{"compound": "PtRh2Sc3", "space_group": "P4/mmm", "system": "-3% biaxial strain in the (001) plane", "method": "r2SCAN+SOC", "theoretical band gap [eV]": 0.00}
{"compound": "Cl6NS2Sb", "space_group": "Immm", "system": "at 8 GPa", "method": "HSE06+D3", "volume [Å³/atom]": 20.2, "experimental value": "Cl6NS2Sb (Immm) at ambient pressure: volume 26.22 Å³/atom (diffraction)"}
{"compound": "2H-CuO2Y", "system": "-4.5% biaxial strain in the (0001) plane", "method": "DFT (PBEsol)", "median energy of the optical transitions [eV]": 6.201, "energy relative to the unstrained cell [meV/atom]": 41.06, "mean in-plane stress, positive in tension [GPa]": -10.00}
{"compound": "As4CaMg5", "space_group": "P-3m1", "method": "HSE12", "theoretical smallest direct gap [eV]": 2.246}
{"compound": "NiPt3", "space_group": "P4/mmm", "method": "DFT (PBEsol)", "remark": "not the ground state", "volume [Å³/atom]": 13.9}
{"compound": "MgMnPd6", "space_group": "I4mm", "method": "BEEF-vdW", "net moment [μB/atom]": 0.60}
{"compound": "Al3Ni3RuTi", "space_group": "Amm2", "method": "OFR2", "remark": "doubtful: it includes the strain energy of another functional's geometry", "energy of formation [eV/atom]": -0.65}
{"compound": "Pb2Sb4SiSn", "space_group": "I-4", "system": "at 1.5 GPa", "method": "DFT (r2SCAN)", "volume [Å³/atom]": 27.6}